Simulation summary

CuCoIn₂Se₅ (space group P1) by r2SCAN+rVV10 → theoretical band gap 0.00 eV
BaTi₃Ga₅ (space group P6/mmm) by DFT-r2SCAN → theoretical band gap 0.00 eV
Se₄Br₂ (space group C2) by DFT-HSE06 → theoretical band gap 1.30 eV
YNb2Al4 (space group I4/mmm) by DFT-r2SCAN → theoretical band gap 0.00 eV
Ni2Sb2Te5 (space group C2/m) by r2SCAN+rVV10 → theoretical band gap 0.00 eV
h-yttrium manganite (space group P6₃cm) by DFT-HSE06 → theoretical band gap 2.62 eV [lab value: optical gap = 1.35 eV (powder, absorption edge)]
SrHfAs₂ (space group R3̄m) by DFT-HSE06 → theoretical band gap 0.00 eV
Ca₈As₅S (space group I4̄) by r2SCAN+rVV10 → theoretical band gap 0.00 eV
Mg₂(SO₄)S (space group P222₁) by r2SCAN+rVV10 → theoretical band gap 3.19 eV
Cs₃₆CrAg₁₇Bi₁₈ (space group P1̄) by DFT-HSE06 → theoretical band gap 1.10 eV
L12 Fe₃Ga (space group Pm3̄m) by DFT-r2SCAN → theoretical band gap 0.00 eV
Zn₃InGaN₄ (space group Cmc2₁) by DFT-r2SCAN → theoretical band gap 0.00 eV
AgGaNb2S5 (space group C2) by r2SCAN+rVV10 → theoretical band gap 0.32 eV
Li₈AgBi₃ (space group P6₃/mcm) by DFT-HSE06 (remark: without spin-orbit coupling) → theoretical band gap 0.39 eV
vanadium dioxide(M1), non-spin-polarized by r2SCAN+U+rVV10 → theoretical band gap 0.55 eV [lab value: VO2 (P21/c): optical gap = 0.6 eV (threshold of d-d transitions, optical absorption)]
Ra₄AcThMo₂O₁₂ (space group Pm) by DFT-HSE06 → theoretical band gap 1.31 eV
ReBr₂Cl₂ (space group Fdd2) by DFT-HSE06 → theoretical band gap 1.58 eV
AlPO4 (space group I-43m) by DD-r2SCANH → theoretical band gap 11.19 eV [lab value: AlPO4 (phase not stated): optical gap = 8.1 eV]
LaLuTe₃ (space group Fddd) by r2SCAN+rVV10 → theoretical band gap 0.88 eV
WS₄ (space group Ama2) by r2SCAN+rVV10 → theoretical band gap 0.16 eV
CoMnTiO₄ (space group Imma) by r2SCAN+U → theoretical band gap 0.49 eV
AgHgBr3 (space group Cm) by r2SCAN+rVV10 → theoretical band gap 0.95 eV
WFeSi (space group Ama2) by DFT-r2SCAN → theoretical band gap 0.00 eV
In8P6S3 (space group Imm2) by DFT-HSE06 → theoretical band gap 1.23 eV
Cu₁₆Be₃Al₂ (space group Fm3̄m) by DFT-r2SCAN → theoretical band gap 0.00 eV
CoRu4Rh3 (space group P-6m2) by DFT-r2SCAN → theoretical band gap 0.00 eV
Tl₃GaSb₄ (space group Cm) by r2SCAN+rVV10 → theoretical band gap 0.00 eV
CrIrSi₂ (space group P2₁/c) by DFT-r2SCAN → theoretical band gap 0.00 eV
TiW₂O₇ (space group P1̄) by HSE06+D3 → theoretical band gap 0.14 eV
Ca2HfNb4O9 (space group P4/mmm) by DFT-HSE06 → theoretical band gap 0.00 eV
Rb2(NH2)Cl (space group Pmc21) by r2SCAN+rVV10 → theoretical band gap 2.74 eV
Nb₂N₃ (space group Fddd) by DFT-HSE06 → theoretical band gap 0.00 eV